Computed values

- monoclinic InGa2Al2N5 [Cm]: PET-MAD-S 1.6 (machine-learned potential) E_form -0.91 eV/atom
- SrRu3Ga2 [P6/mmm]: r2SCAN (remark: doubtful) compression modulus 136 GPa
- D019 Ni3In, +3% biaxial strain parallel to (11-20): PBEsol (remark: without LO-TO splitting) highest Γ-point phonon frequency 266 cm-1
- hexagonal BaCaCO3F2 [P6_3/mmc]: r2SCAN (remark: without LO-TO splitting) highest Γ-point phonon frequency 1476 cm-1
- wolframite-type ScTaO4 [P2/c], +1% uniaxial strain along [100]: PBEsol lowest zone-center optical phonon frequency (negative if imaginary) 112.2 cm-1, direction-averaged optical dielectric constant 5.110, orientationally averaged refractive index in the long-wavelength limit 2.261
- orthorhombic CdZnS2 [Pmn2_1]: vdW-DF3-opt1 calculated minimum direct energy gap 1.266 eV
- ZrHf2SSe5 [P3m1], -1% uniaxial strain along [11-20]: rVV10 lowest zone-center optical phonon frequency (negative if imaginary) 18.12 cm-1
- CdPb3S2Se2 [Pmm2], on the lattice of MgPb3S2Se2: PBEsol (remark: without LO-TO splitting) highest Γ-point phonon frequency 202 cm-1
- rhombohedral CdHgZn3S5 [R3m]: r2SCAN (remark: without LO-TO splitting) highest Γ-point phonon frequency 341 cm-1
- orthorhombic ZrTiSi2 [Pmc2_1]: r2SCAN electron-phonon mass enhancement parameter λ 0.142, mean free path of electrons at 300 K 14.62 nm
- tetragonal Sc2RuMg [P4/mmm], at p = 1.5 GPa: AM05 (remark: without LO-TO splitting) highest Γ-point phonon frequency 289 cm-1
- tetragonal Ag2Au [I4/mmm], +1% biaxial strain parallel to (001): HSE06 lowest zone-center optical phonon frequency (negative if imaginary) 77.52 cm-1
- WN2 [Fd-3m]: sX-LDA calculated minimum direct energy gap 0.978 eV
- rhombohedral NaLuPo2 [R-3m]: HSE06 calculated Eg 1.69 eV
- beta-KrF2: rVV10 (remark: without LO-TO splitting) highest Γ-point phonon frequency 494 cm-1
- cubic NbNiCo4 [F-43m], lattice parameters set to NbIrCo4 values: PET-OMat-S (machine-learned potential) lowest zone-center optical phonon frequency (negative if imaginary) 80.73 cm-1
- cubic NaBaBi [F-43m]: PBEsol calculated minimum direct energy gap 1.152 eV
- orthorhombic Cu2Si2S3O3 [Pmm2]: rVV10 average nearest-neighbor distance for sulfur atoms 2.140 Å
- monoclinic Cs2KCo3Se6 [C2/m]: PBEsol (remark: without LO-TO splitting) highest Γ-point phonon frequency 268 cm-1
- orthorhombic BaSr3H4As4 [Imm2]: LDA V/N 22.8 Å^3/atom
- Na2PdC2 [P-3m1], -3.6% uniaxial strain along [0001]: HSE12s calculated minimum direct energy gap 1.562 eV [measured: unstrained Na2PdC2 (P-3m1): smallest direct gap = 2.09 eV (powder, diffuse reflectance)]
- hexagonal ScTa5 [P-62m]: r2SCAN density of states within about 0.2 eV of the Fermi energy 1.085 states/eV per atom, free-carrier plasma energy averaged over all directions 3.263 eV, in-plane Drude plasma frequency 2.540 eV, c-axis Drude plasma frequency 4.362 eV, (ρλ)_avg over directions 14.69 10⁻¹⁶ Ω m², resistivity–mean free path product in the basal plane 22.36 10⁻¹⁶ Ω m²
- trigonal In2AlN3 [P3m1], at p = 15 GPa: r2SCAN V/N 12.8 Å^3/atom
- tetragonal Y4Ge2N [I4/mmm]: r2SCAN lattice parameter a 4.576 Å, c-axis lattice parameter 15.26 Å, mass per unit volume 5.351 g/cm³, mean nearest-neighbour distance 2.558 Å
- La2PtNiB2N2 [P-4m2]: r2SCAN V/N 13.7 Å^3/atom
- TiHg [P4/nmm]: r2SCAN (remark: doubtful) density of states within about 0.2 eV of the Fermi energy 0.769 states/eV per atom, average Fermi velocity 3.608 10⁵ m/s
- trigonal Ta2MoSe4Te2 [P3m1], uniaxial strain ∥ [11-20]: -1.2%: MS1 density of states within about 0.2 eV of the Fermi energy 0.681 states/eV per atom
- monoclinic Nb4C2SeSTe2 [Cm], +0.5% biaxial strain parallel to (100): rVV10 density of states within about 0.2 eV of the Fermi energy 0.199 states/eV per atom, elastic strain energy 0.708 meV atom⁻¹, mean in-plane stress σ∥ (positive = tensile) 1.234 GPa
- rhombohedral Ca2In4SO7 [R3m]: GW (G0W0 from r2SCAN) calculated Eg 3.02 eV
- tetragonal ScPd5As [P4/mmm]: r2SCAN+D3(BJ) V/N 15.7 Å^3/atom
- orthorhombic HRhS2 [Pmn2_1], -2% biaxial strain parallel to (010): r2SCAN+D3(BJ) (remark: without LO-TO splitting) highest Γ-point phonon frequency 2607 cm-1
- rhombohedral Pb3SnSe4 [R-3m], -1% biaxial strain parallel to (0001): LDA elastic strain energy 1.469 meV atom⁻¹, mean in-plane stress σ∥ (positive = tensile) -0.882 GPa